HSE06 hybrid DFT run on AlB3P3As in Pm (remark: doubtful: it includes the strain energy of another functional's geometry) finished: enthalpy of formation = -0.2 eV/atom
GGA-PBEsol run on B3 beryllium selenide, +1.5% biaxial strain parallel to (001) (remark: without LO-TO splitting) finished: highest phonon wavenumber at q = 0 (without LO–TO splitting) = 497 1/cm; vs measured: BeSe (F-43m): highest zone-centre phonon 501 cm⁻¹ (film, Raman scattering)